Calculated properties

MACE-MPA-0 (machine-learned potential) gives Zn2HgSeTe2 in I-4m2 a mean atomic volume of 30.0 Å³/atom.
PBE+D3(BJ) predicts that W₂MoS₆ in Cm has a harmonic mean of the directional hole effective masses of 0.632 m_0.
SevenNet-0 (machine-learned potential) predicts that Co₃Cu₄Ga in P3m1 has a mean atomic volume of 12.1 Å³/atom.
DFT (PBE) gives La4Al3FeO12 in Im-3m (+2.4% biaxial strain in the (001) plane, other dimensions held) a magnetization M of 0.25 μB per atom.
DFT-LDA gives MgHgZnTe₃ in Imm2 (uniaxial strain ∥ [010]: -2%) an electron effective mass m* of 0.06 m_0.
DFT (PBE) predicts that high-temperature hexagonal caesium copper trichloride in P6₃/mmc (pressurized to 1 GPa) has an average DOS within approximately ±0.2 eV of the Fermi level of 0.765 states/eV per atom, a spin polarization P close to the Fermi level of -96.98 % and a maximum atom-resolved spin moment of 0.529 μ_B. In the lab, CsCuCl3 (phase not stated) at ambient pressure shows an ordered moment of 0.58 μB (for Cu, 4.2 K, neutron diffraction).
PBE+D3(BJ) predicts that ordered AuBr₀.₅I₀.₅ in Amm2 ((010) biaxial strain, ε = -1%) has a lattice constant a of 3.766 Å, a b-axis lattice constant of 7.008 Å, a unit-cell edge length c of 8.336 Å, a density of 9.068 g/cc, an avg. NN distance r_NN of 2.608 Å and a shortest bond length from I to its first coordination sphere of 2.668 Å.
DFT-LDA predicts that MnCoS in F4̄3m has a mean atomic volume of 12.4 Å³/atom.
GW (G₀W₀@PBE) gives ordered Hf₀.₅Ti₀.₅O₂ in P2₁/c a calculated smallest valence-to-conduction band gap at the same k-point of 3.841 eV.
MACE-MPA-0 (machine-learned potential) predicts that Fe₂CoNi in Cmmm (remark: without LO-TO splitting) has a highest Γ-point phonon frequency of 249 1/cm.
DFT (PBEsol) gives CoNi2Cu3Sn2 in Pm a mean atomic volume of 13.0 Å³/atom.
DFT-LDA predicts that ordered Ta₀.₅Nb₀.₅Co₃ in P6̄m2 (remark: doubtful: the k-mesh, or the interpolation on it, may be too coarse) has an average DOS within approximately ±0.2 eV of the Fermi level of 0.933 states/eV per atom.
mBJ predicts that scandium(III) nitride in P6₃mc (with the lattice vectors of GaN) has a calculated band-gap energy of 3.82 eV. Measurements on unstrained ScN (rock salt, Fm-3m) find a band gap of 1.2 eV (ARPES).
PET-MAD-S 1.6 (machine-learned potential) gives Si₈CGe₇ in Amm2 (uniaxial strain ∥ [100]: -2%) a mean atomic volume of 19.4 Å³/atom.
DFT (PBEsol) predicts that Tl₄PbTe₃ in I4/mcm has a formation enthalpy of -0.29 eV per atom.
RPBE predicts that NaCl-type rubidium iodide (remark: without LO-TO splitting) has a highest Γ-point phonon frequency of 52 1/cm. In the lab, RbI (Fm-3m) shows a highest zone-centre phonon of 76 cm⁻¹ (film, far-infrared transmission).
PBE+U predicts that Ni₂ZnNb₂O₈ in C2/c has a formation enthalpy of -2.26 eV per atom.
DFT (PBEsol) gives RbCuTiN₂ in P4̄m2 ((110) biaxial strain, ε = -0.8%) an energy relative to the unstrained structure of 1.366 meV/atom and a ⟨σ_∥⟩ (tension positive) of -1.555 GPa.
DFT (PBEsol) predicts that MgCd₂Se₂Te in P3m1 has an electron effective mass m* of 0.08 m_0.
GFN1-xTB (tight binding) predicts that hexagonal-diamond germanium (pressurized to 1.5 GPa) has a mean atomic volume of 23.9 Å³/atom. Experiment gives Ge (Fd-3m) at ambient pressure a volume of 22.64 Å³/atom (298 K, diffraction).
optB88-vdW gives Pb₃SnO in Pm3̄m (remark: without LO-TO splitting) a highest Γ-point phonon frequency of 129 1/cm.
DFT (PBEsol) gives AgCuAl in C2/m (+1.5% biaxial strain in the (001) plane) an average DOS within approximately ±0.2 eV of the Fermi level of 0.241 states/eV per atom and a ⟨σ_∥⟩ (tension positive) of 0.611 GPa.
PET-OMat-S (machine-learned potential) gives Ni2PAs in Amm2 (+1.5% uniaxial strain along [010]) an energy relative to the unstrained structure of 1.226 meV/atom and a uniaxial stress (tension positive) of 1.912 GPa.
DFT (r2SCAN) predicts that MgCd2ZnS4 in R3m has a formation enthalpy of -1.03 eV per atom.
GFN1-xTB (tight binding) predicts that In₅Al₂P₂As₅ in R3m (uniaxial strain ∥ [0001]: -1%) has a mean atomic volume of 25.3 Å³/atom.
DFT-LDA gives YAl₃B₂N₆ in P3m1 (with the lattice vectors of InAl₃B₂N₆) an electron effective mass m* of 1.48 m_0.
PET-OMat-S (machine-learned potential) gives Nd2NiO4 in I4/mmm a mean atomic volume of 14.0 Å³/atom. Experiment gives Nd2NiO4 (I4/mmm) a volume of 12.96 Å³/atom (diffraction).
HSE06@PBE gives calcite-type indium(III) borate ((0001) biaxial strain, ε = -1.5%) a calculated smallest valence-to-conduction band gap at the same k-point of 5.305 eV.
DFT (PBEsol) predicts that PdNiGeSi in Pm (uniaxial strain ∥ [100]: +2.4%) (remark: doubtful: the k-mesh, or the interpolation on it, may be too coarse) has an energy relative to the unstrained structure of 1.056 meV/atom and a uniaxial stress (tension positive) of 0.429 GPa.
DFT-LDA predicts that Ti₃MoN₂ in Imm2 (uniaxial strain ∥ [010]: -0.75%) has a mean atomic volume of 11.9 Å³/atom.
optB88-vdW predicts that HfCl4 in P2/c (remark: doubtful) has a harmonic mean of the directional hole effective masses of 1.833 m_0.
PET-OMAD-S (machine-learned potential) predicts that HfZrNb₂W₂ in Pmma has a formation enthalpy of -0.03 eV per atom.